{"compound": "Th2Ru2In", "space_group": "P4/mbm", "method": "DFT-PBE", "density [g/cm³]": 11.44, "decomposition energy (negative if stable) [meV/atom]": 9, "cohesive energy Ec [eV per atom]": 6.12, "total density of states (TDOS) at EF [per eV per atom]": 0.89}
{"compound": "tetragonal Sr2TeF2", "space_group": "#139", "system": "missing F atom", "method": "r2SCAN+rVV10, against HSE06's band edges", "position of the defect's donor level below E_CBM [eV]": 1.73, "acceptor ionisation energy (EA − EV) [eV]": 2.94, "deepest defect transition level, from the nearer of the VBM and CBM [eV]": 1.44}
{"compound": "hexagonal ZnGaAsI", "space_group": "#194", "method": "HSE06+D3", "calculated minimum vertical gap between the valence and conduction bands [eV]": 1.73, "density [g/cm³]": 5.31, "decomposition energy (negative if stable) [meV/atom]": 95}
{"compound": "gallium-doped Si–41% Ge alloy grown at 500 °C with a dopant concentration of 10^20 cm⁻³", "method": "VASP (PBEsol)", "log₁₀ of the hole density in cm⁻³": 20.00, "solute supersaturation Δμ [eV]": 0.0220}
{"compound": "InP with 1×10¹⁵ cm⁻³ Cd at +0.6% strain", "method": "effective-mass theory with HSE06 parameters and dopant level", "remark": "the next with an even envelope", "energy difference between the ground state and the next level [meV]": 29.0}
{"compound": "YSbTe", "space_group": "I4/mmm", "system": "face: (0 0 1)", "method": "a learned potential, on slabs that it relaxed and DFT didn't", "Wulff-averaged surface energy from slabs optimized by a machine learning interatomic potential without DFT relaxation [J m⁻²]": 0.64, "relative area of the predominant {hkl} family on the equilibrium crystal shape (ECS), from MLIP-optimized slabs without DFT reoptimization [%]": 37, "Wulff shape flatness (MLIP-relaxed slabs, no DFT relaxation)": 1.2, "elongation of the equilibrium crystal shape from slabs relaxed with a machine-learned potential rather than DFT": 1, "ECS sphericity from MLFF-relaxed slabs without DFT relaxation": 0.86, "area fraction of {001} facets in the Wulff shape (MLIP-relaxed slabs, no DFT relaxation) [%]": 31}
{"compound": "orthorhombic CaAu2", "space_group": "#74", "method": "DFT-PBE", "E_f [eV per atom]": -0.7}
{"compound": "orthorhombic Ag8Ge", "space_group": "#63", "method": "r2SCAN+rVV10", "magnetic moment per atom [μB per atom]": 0.0}
{"compound": "monoclinic K2BaTe2", "space_group": "#12", "method": "r2SCAN+rVV10", "volume per atom [Å³/atom]": 45}
{"compound": "orthorhombic BaCe4Rh5", "space_group": "#63", "method": "DFT-PBE", "magnetic moment per atom [μB per atom]": 0.0}
{"compound": "TiOBr2", "space_group": "Imm2", "method": "DFT-HSE06", "calculated energy gap [eV]": 2.6}
{"compound": "0.68 µm, 1×10¹⁵ cm⁻³ doped AlInP2 layer", "method": "VASP (mBJ)", "voltage at breakdown [V]": 51.0, "electron-initiated impact ionisation threshold [eV]": 3.42, "electron drift velocity at breakdown [10⁷ cm/s]": 0.565}
{"compound": "(0001)-oriented rhombohedral NiInGe surface", "space_group": "#166", "method": "learned potential, on a structure that it relaxed and DFT didn't", "hydrogen adatom adsorption energy Ead predicted by an ML potential on its own relaxed structure [eV]": 0.08, "CO adsorption energy from relaxation with a machine-learned potential [eV]": -0.43, "ΔE_ads(H) − ΔE_ads(CO) (MLIP energies, MLIP-relaxed geometry) [eV]": 0.50}
{"compound": "tetragonal NaMgSb", "space_group": "#129", "method": "r2SCAN+rVV10", "volume per atom [Å³/atom]": 27, "expt.": "volume = 27.57 Å³/atom (diffraction)"}
{"compound": "Pd3Cu/Ir(111)", "method": "VASP (RPBE)", "εd [eV]": -1.97, "minimum site-exchange energy with the second layer [eV]": 0.53, "ΔE(OH) − ΔE_scaling(OH) [eV]": -0.09, "overpotential for the oxygen reduction reaction [V]": 0.936}
{"compound": "trigonal LaI2", "space_group": "#164", "method": "r2SCAN+rVV10", "remark": "the magnetic order is undecided", "magnetic moment per atom [μB per atom]": 0.0}